Computed values

DFT (PBEsol) run on Al2Ag2MgCa in P-3m1, #164 finished: volume = 20.3 Å³/atom
DFT (PBEsol) run on rock-salt RbF in Fm-3m, -1% uniaxial strain along [110] (remark: without LO-TO splitting) finished: highest-frequency Γ mode without LO–TO splitting = 151 cm⁻¹ [measured: unstrained RbF (Fm-3m): highest zone-centre phonon = 156 cm⁻¹ (far-infrared reflection)]
DFT (PBEsol) run on Na2AlF5 in Immm, on the lattice of Ag2AlF5 finished: Debye temperature ΘD from the average sound velocity = 433.7 K
AM05 run on CaGaAl in P63/mmc (remark: doubtful: it includes the strain energy of another functional's geometry) finished: ΔEf = -0.39 eV per atom
DD-r2SCANH run on C2N4O4S3 in C2/c, -3% biaxial strain in the (001) plane, other dimensions held finished: calculated minimum direct band gap = 3.837 eV
DFT (PBEsol) run on Mo4GaGeC2 in P-6m2 finished: ΔEf = -0.18 eV per atom
optB86b-vdW run on Mn3TaHf2 in R-3m, #166 finished: volume = 15.3 Å³/atom
SG4 run on Zr2HfS2Te4 in Cm, #8, under biaxial strain of +2.4% in the (001) plane finished: electronic DOS in a window of about ±0.2 eV centered on the Fermi energy = 0.177 states/eV per atom
DFT (PBEsol) run on PdRuHf2As2 in I-42d, #122 finished: volume = 18.3 Å³/atom
DFT (LDA) run on Al4ScY in Pmma, #51 finished: electronic DOS in a window of about ±0.4 eV centered on the Fermi energy = 0.561 states/eV per atom
PET-OMat-S (machine-learned potential) run on Ni3Co2 in I4/mmm, #139 finished: c44 = 133.9 GPa, VRH Poisson's ratio = 0.285, longitudinal sound velocity vl (polycrystalline) = 5.978 km s⁻¹, polycrystalline transverse sound velocity = 3.276 km s⁻¹, Debye temperature ΘD from the average sound velocity = 492.0 K
PET-MAD-S 1.6 (machine-learned potential) run on AlCdF5 in Immm, #71 finished: volume = 13.1 Å³/atom
DFT (PBEsol) run on Cs3FrH4O4 in P1, #1, P1 chemical order, 40% hetero-pairs finished: energy relative to the P1 ordering with 50% unlike pairs = -0.123 meV atom⁻¹
DFT (LDA) run on Cd3ZnTeSe3 in R3m, #160 finished: directionally averaged hole effective mass (harmonic mean) = 0.143 m_e
DFT (PBEsol) run on InSc5N6 in P2/m, #10 finished: calculated minimum direct band gap = 0.429 eV
hybrid DFT (HSE06) run on Cd3SbBr3 in Pm-3m, #221 finished: calculated E_gap = 0.00 eV
SOGGA run on SnCdAg2TeS2Se in Cm, #8, +2.4% [010] uniaxial strain finished: energy relative to the unstrained structure = 1.712 meV atom⁻¹, σ_uniaxial (tensile > 0) = 0.905 GPa
hybrid DFT (HSE06) run on TiRhPtCu in Pmmm, at 4.5 GPa finished: electronic DOS in a window of about ±0.2 eV centered on the Fermi energy = 0.143 states/eV per atom
r2SCAN+D3(BJ) run on TiSe3 (titanium triselenide) in Cmcm, #63 finished: ΔEf = -0.96 eV per atom
TASK run on Ge6H22N2O6P2 in P21/c, #14 (remark: doubtful) finished: directionally averaged hole effective mass (harmonic mean) = 3.676 m_e
PET-OMat-S (machine-learned potential) run on Al4CaBaO8 in Pm, #6, under biaxial strain of -0.75% in the (100) plane finished: energy relative to the unstrained structure = 0.956 meV atom⁻¹, direction-averaged in-plane stress σip (positive for tension) = -1.815 GPa
DFT (r2SCAN) run on LuCaNaH6 in P-6, #174, under biaxial strain of +1.6% in the (11-20) plane finished: volume = 11.0 Å³/atom
MACE-MPA-0 (machine-learned potential) run on TiCo2Sn in P4/mmm (remark: without LO-TO splitting) finished: highest-frequency Γ mode without LO–TO splitting = 254 cm⁻¹
optB88-vdW run on NiCuMn2Se4 in P-42m, #111 finished: net magnetization = 0.88 Bohr magnetons per atom
DFT (r2SCAN) run on Fe3CaO4 in Pm-3m, #221, parallel spins finished: electronic DOS in a window of about ±0.2 eV centered on the Fermi energy = 0.680 states/eV per atom, spin polarization P close to the Fermi level = -99.99 %, maximum atom-resolved spin moment = 3.530 μ_B
SG4 run on In8W in I4/mmm, #139 finished: ΔEf = 0.31 eV per atom
GAM run on LiNbRuSi in F-43m finished: VRH Poisson's ratio = 0.273, longitudinal sound velocity vl (polycrystalline) = 6.902 km s⁻¹, polycrystalline transverse sound velocity = 3.857 km s⁻¹, Debye temperature ΘD from the average sound velocity = 540.8 K
hybrid DFT (HSE06) run on Cu2Pt3 in R-3m, #166 (remark: without LO-TO splitting) finished: highest-frequency Γ mode without LO–TO splitting = 238 cm⁻¹
rev-vdW-DF2 run on CuAsTe in Pbcn, #60 finished: electronic DOS in a window of about ±0.4 eV centered on the Fermi energy = 0.215 states/eV per atom
WC run on LaYSbBi in R3m, #160, +1% [11-20] uniaxial strain finished: electronic DOS in a window of about ±0.2 eV centered on the Fermi energy = 0.159 states/eV per atom, Fermi-surface average of vF = 5.882 10⁵ m/s
DFT (PBEsol) run on Sc2LiNaS4 in P3m1, #156, under biaxial strain of -1.5% in the (0001) plane finished: directionally averaged hole effective mass (harmonic mean) = 0.480 m_e, energy relative to the unstrained structure = 4.091 meV atom⁻¹, direction-averaged in-plane stress σip (positive for tension) = -2.305 GPa
PET-OMat-S (machine-learned potential) run on Y5PAs4 in Immm, #71, under biaxial strain of +0.8% in the (001) plane finished: energy relative to the unstrained structure = 1.468 meV atom⁻¹, direction-averaged in-plane stress σip (positive for tension) = 1.193 GPa